[PET-OMat-S (machine-learned potential)] Mg2Pb (Fm-3m), -0.75% biaxial strain in the (001) plane: volume = 27.2 Å³ per atom; vs lab value: unstrained Mg2Pb (Fm-3m): volume 26.62 Å³/atom (diffraction)
[GGA-PBE] AsIn3P2 (Cm), -3% biaxial strain parallel to (001): volume = 26.7 Å³ per atom
[PBE+D3(BJ)] tetragonal BiOI (P4/nmm): volume = 24.3 Å³ per atom; vs lab value: volume 24.16 Å³/atom (diffraction)
[GGA-PBEsol] ReW2 (Fmmm), -1% biaxial strain parallel to (001): volume = 15.2 Å³ per atom
[DFT-LDA] calcium digermanide (CaGe2) (I4/mmm): volume = 20.9 Å³ per atom
[PET-OMAD-S (machine-learned potential)] Hf3N5Zr2 (R-3m), 4 GPa: volume = 11.4 Å³ per atom
[MACE-MPA-0 (machine-learned potential)] Pb2Se2SnTe (Immm): volume = 31.1 Å³ per atom
[GGA-PBEsol] clinopyroxene CaCoO6Si2, [010] axis strained uniaxially by -2%: volume = 10.8 Å³ per atom; vs lab value: unstrained CaCoO6Si2 (C2/c): volume 11.09 Å³/atom (diffraction)
[PBE+D3(BJ)] Sr2Ga3Al5 (P2), at 3 GPa: volume = 20.2 Å³ per atom
[r²SCAN] GeHfSb4Sn2 (Cm): volume = 35.8 Å³ per atom
[PET-OMat-S (machine-learned potential)] HfTiS2Se2 (C2): volume = 31.2 Å³ per atom
[PBE+D2] AsGaIn2Sb2 (Imm2): volume = 29.7 Å³ per atom
[PET-OMAD-S (machine-learned potential)] CuAu-ordered GaAlAs2 (P-4m2): volume = 22.8 Å³ per atom
[DFT-LDA] Bi2GaInO6 (P-3m1): volume = 14.3 Å³ per atom
[PBE+D3(BJ)] Mo3S6Se2Ta (Pm), -2% biaxial strain parallel to (001): volume = 17.6 Å³ per atom
[PET-OMat-S (machine-learned potential)] Ge2Sb2SeTe4 (Cm): volume = 31.6 Å³ per atom
[BLYP] IrO8Ru3 (C2/m), +1.5% biaxial strain parallel to (001): volume = 11.2 Å³ per atom
[optB88-vdW] NZn2 (R-3m): volume = 12.6 Å³ per atom
[GFN1-xTB (tight binding)] SSe3W2 (P3m1): volume = 18.3 Å³ per atom
[GGA-PBEsol] Ag5Cl2N (R-3m): volume = 18.6 Å³ per atom
[MACE-MPA-0 (machine-learned potential)] FeLaSi (P4/nmm), [110] axis strained uniaxially by -0.5%: volume = 19.5 Å³ per atom
[LDA+U] O6SnSrTi2 (P4/mmm): volume = 11.7 Å³ per atom
[GGA-PBE] W (Im-3m): volume = 16.1 Å³ per atom; vs lab value: volume 15.85 Å³/atom (298 K, diffraction)
[GGA-PBEsol] praseodymium sesquioxide (Pr2O3) (P-3m1), [1-100] axis strained uniaxially by -1.5%: volume = 14.5 Å³ per atom; vs lab value: unstrained Pr2O3 (P321): volume 15.40 Å³/atom (diffraction)